When monoclinic Pt2Si2Zn (space group C2/m) is calculated with MACE-MPA-0 (machine-learned potential), the shear modulus (Hill average) is 50.33 GPa, the Young's modulus (Hill average) is 135.7 GPa and the Poisson's ratio (Hill average) is 0.349.

When hexagonal In3PdRh2Y3 (space group P-62m) is calculated with PET-MAD-S 1.6 (machine-learned potential), the shear modulus (Hill average) is 30.93 GPa, the Young's modulus (Hill average) is 83.61 GPa, the elastic constant C11 is 129.6 GPa, the elastic constant C12 is 75.96 GPa, the elastic constant C13 is 82.74 GPa and the elastic constant C33 is 106.4 GPa.

When triclinic Bi5O12Sc2Y (space group P1) is calculated with SevenNet-0 (machine-learned potential), the shear modulus (Hill average) is 32.34 GPa, the Young's modulus (Hill average) is 85.85 GPa, the highest zone-centre vibration of the computed cell is 558.2 cm⁻¹, the energy of mixing from Y3ScO6 and Bi3ScO6 in the R-3 structure is 5.258 meV/atom, the Poisson's ratio (Hill average) is 0.327 and the longitudinal speed of sound in a polycrystal is 4.125 km/s.

We ran SevenNet-0 (machine-learned potential) on monoclinic Ir2Te6V (space group C2/m) and found that its shear modulus (Hill average) is 14.86 GPa, its Young's modulus (Hill average) is 40.69 GPa, its Poisson's ratio (Hill average) is 0.369, its longitudinal speed of sound in a polycrystal is 2.862 km/s, its transverse speed of sound in a polycrystal is 1.303 km/s and its elastic Debye temperature is 148.9 K.

When trigonal BCPd6 (space group P312) is calculated with PET-OMAD-S (machine-learned potential), the shear modulus (Hill average) is 59.00 GPa, the Young's modulus (Hill average) is 161.2 GPa, the highest zone-centre vibration of the computed cell is 564.6 cm⁻¹, the energy of mixing from Pd3B and Pd3C in the P6322 structure is 0.026 meV/atom, the Poisson's ratio (Hill average) is 0.366 and the longitudinal speed of sound in a polycrystal is 5.111 km/s.

When Sc4InAl2N7 (space group R-3m) is calculated with DFT (PBEsol), the shear modulus (Hill average) is 140.2 GPa, the Young's modulus (Hill average) is 346.3 GPa, the elastic constant C11 is 422.6 GPa and the elastic constant C12 is 130.8 GPa.

We ran MACE-MPA-0 (machine-learned potential) on YMo2W2Cu3O12 (space group C2/m) and found that its shear modulus (Hill average) is 55.55 GPa, its Young's modulus (Hill average) is 152.4 GPa, its highest zone-centre vibration of the computed cell is 658.6 cm⁻¹, its energy of mixing from YW4Cu3O12 and YMo4Cu3O12 in the Im-3 structure is -30.13 meV/atom, its Poisson's ratio (Hill average) is 0.372 and its longitudinal speed of sound in a polycrystal is 6.086 km/s.

We ran PET-OMat-S (machine-learned potential) on VNbO4 (space group Pbcn) and found that its shear modulus (Hill average) is 90.62 GPa, its Young's modulus (Hill average) is 237.4 GPa, its Poisson's ratio (Hill average) is 0.310, its longitudinal speed of sound in a polycrystal is 8.052 km/s, its transverse speed of sound in a polycrystal is 4.227 km/s and its elastic Debye temperature is 626.4 K.

We ran PET-MAD-S 1.6 (machine-learned potential) on monoclinic B4Nb3V (space group Cm) and found that its shear modulus (Hill average) is 188.8 GPa, its Young's modulus (Hill average) is 444.4 GPa, its highest zone-centre vibration of the computed cell is 662.0 cm⁻¹, its energy of mixing from NbB and VB in the Cmcm structure is 52.41 meV/atom, its Poisson's ratio (Hill average) is 0.177 and its longitudinal speed of sound in a polycrystal is 8.231 km/s.

We ran PET-OMAD-S (machine-learned potential) on tetragonal In8Sn (space group I4/mmm) (remark: doubtful: it relaxed to a cell whose proportions differ from the given one's by over 8%) and found that its shear modulus (Hill average) is 5.20 GPa, its Young's modulus (Hill average) is 14.99 GPa, its elastic constant C11 is 55.65 GPa, its elastic constant C12 is 28.85 GPa, its elastic constant C13 is 41.98 GPa and its elastic constant C33 is 43.82 GPa.

We ran MACE-MPA-0 (machine-learned potential) on monoclinic Ge4NiPd3 (space group Cc) and found that its shear modulus (Hill average) is 40.01 GPa, its Young's modulus (Hill average) is 107.6 GPa, its highest zone-centre vibration of the computed cell is 226.0 cm⁻¹, its energy of mixing from NiGe and PdGe in the Pnma structure is 22.03 meV/atom, its Poisson's ratio (Hill average) is 0.345 and its longitudinal speed of sound in a polycrystal is 4.391 km/s.

When CuGe2P3 (space group Cc) is calculated with DFT (PBEsol), the shear modulus (Hill average) is 54.05 GPa, the Young's modulus (Hill average) is 135.0 GPa, the Poisson's ratio (Hill average) is 0.249, the longitudinal speed of sound in a polycrystal is 6.062 km/s, the transverse speed of sound in a polycrystal is 3.503 km/s and the elastic Debye temperature is 434.2 K. Experimentally, CuGe2P3 (alloy, F-43m) has a Debye temperature of 429 K (from elastic constants, quoted from the elastic-constant study of Tu Hailing et al.).

We ran hybrid DFT (HSE06) on CsCaHCl2 (space group P4/mmm) and found that its shear modulus (Hill average) is 15.62 GPa, its Young's modulus (Hill average) is 38.87 GPa, its elastic constant C11 is 56.26 GPa, its elastic constant C12 is 10.71 GPa, its elastic constant C13 is 13.13 GPa and its elastic constant C33 is 42.59 GPa.

We ran SevenNet-l3i5 (machine-learned potential) on trigonal AlMoN2 (space group P3m1) and found that its shear modulus (Hill average) is 58.17 GPa, its Young's modulus (Hill average) is 160.4 GPa, its elastic constant C11 is 296.2 GPa, its elastic constant C12 is 158.4 GPa, its elastic constant C13 is 173.5 GPa and its elastic constant C33 is 406.0 GPa.

We ran PET-OMat-S (machine-learned potential) on monoclinic AsMgNi5P (space group C2/c) and found that its shear modulus (Hill average) is 46.54 GPa, its Young's modulus (Hill average) is 125.7 GPa, its highest zone-centre vibration of the computed cell is 423.7 cm⁻¹, its energy of mixing from MgNi5P2 and MgNi5As2 in the Immm structure is 5.626 meV/atom, its Poisson's ratio (Hill average) is 0.351 and its longitudinal speed of sound in a polycrystal is 5.460 km/s.

When tetragonal AuCu6Pd2Pt3 (space group I4mm) is calculated with EAM (force field) (remark: doubtful: it relaxed to a cell whose proportions differ from the given one's by over 8%), the shear modulus (Hill average) is 47.47 GPa, the Young's modulus (Hill average) is 129.7 GPa, the highest zone-centre vibration of the computed cell is 235.3 cm⁻¹, the energy of mixing from Pt2PdCu3 and Au2PdCu3 in the P4/mmm structure is 28.61 meV/atom, the Poisson's ratio (Hill average) is 0.366 and the longitudinal speed of sound in a polycrystal is 3.947 km/s.